First-principles data

Task: estimate the r2SCAN meta-GGA result for BeInP (P4/nmm, tetragonal) (remark: doubtful: it includes the strain energy of another functional's geometry).
Answer: formation energy -0.1 eV per atom

Q: What does r2SCAN+D4 give for CdZn3S4 (P3m1) (+1.5% biaxial strain in the (10-10) plane, other dimensions held)?
A: The energy relative to the unstrained cell is 4.987 meV/atom and the mean in-plane stress, positive in tension is 2.479 GPa.

Q: What does r2SCAN+rVV10 give for HfZrO4 (R-3m)?
A: The volume is 11 Å³ per atom.

Q: What does PBE+D3(BJ) give for InS2Se2V (Cm, monoclinic)?
A: The formation energy is -0.5 eV per atom.

Q: What does DFT (PBEsol) give for HfSi4Ti3 (Pmmm, orthorhombic) (+3% biaxial strain in the (001) plane)?
A: The density of states within about 0.2 eV of the Fermi level is 0.594 states/eV per atom, the energy relative to the unstrained cell is 14.54 meV/atom and the mean in-plane stress, positive in tension is 5.049 GPa.

As measured, In (I4/mmm) has a volume of 26.14 Å³/atom (diffraction).
Q: What does vdW-DF give for hcp In?
A: The volume is 32 Å³ per atom.

Q: What does PET-OMAD-S (machine-learned potential) give for Al4AsP2Sb (P-42m, tetragonal)?
A: The volume is 23 Å³ per atom.

Task: estimate the SevenNet-0 (machine-learned potential) result for InO8Si2Ta (I-4m2, tetragonal).
Answer: lowest optical phonon at the zone centre (negative if imaginary) 123.3 cm⁻¹

Q: What does DFT (PBEsol) give for HfCoB (P-62m)?
A: The density is 12.00 g/cm³, the mean distance to the nearest neighbour is 2.304 Å, the lattice constant a is 6.010 Å, the lattice constant c is 3.295 Å and the mean distance from the Co site to its 12 nearest neighbours is 2.513 Å.

Task: estimate the rev-vdW-DF2 result for W4S3Te5 (Pm).
Answer: calculated band gap 0.0 eV

Experiment gives O2Si (amorphous, fused silica) a static permittivity of 3.78.
Q: What does DFT (PBE) give for O2Si (P213, cubic)?
A: The static dielectric constant is 4.

Q: What does GFN1-xTB (tight binding) give for Si5GeN8 (Cc) (+2% biaxial strain in the (001) plane)?
A: The electron effective mass is 1.06 electron masses.

Task: estimate the DFT-LDA result for As (Imma, orthorhombic) (at 2 GPa) (remark: doubtful: it includes the strain energy of another functional's geometry).
Answer: enthalpy relative to the Cmce structure -50.76 meV/atom

Task: estimate the MACE-MPA-0 (machine-learned potential) result for N2ScY (P4/mmm, tetragonal) (+1.8% shear strain between [001] and [110]) (remark: without LO-TO splitting).
Answer: highest zone-center phonon 518 cm⁻¹

Task: estimate the PET-OMat-S (machine-learned potential) result for Nb3W3Zn4 (Amm2, orthorhombic) (-3.6% biaxial strain in the (010) plane).
Answer: energy relative to the unstrained cell 45.93 meV/atom and mean in-plane stress, positive in tension -13.43 GPa

Task: estimate the rev-vdW-DF2 result for Br2O2W (Pmma, orthorhombic) (-0.5% uniaxial strain along [100]).
Answer: hole mass (harmonic mean over directions) 1.153 m_e, energy relative to the unstrained cell 0.428 meV/atom and uniaxial stress, positive in tension -0.999 GPa